Benchmark for La5Cu6O4S7 (Imma)

Band gap
- experiment: 2.0 eV (optical gap, orthorhombic layered oxysulfide, powder, 298 K, diffuse reflectance)
- calculated, HSE: 0.00 eV
- calculated, r²SCAN: 0.00 eV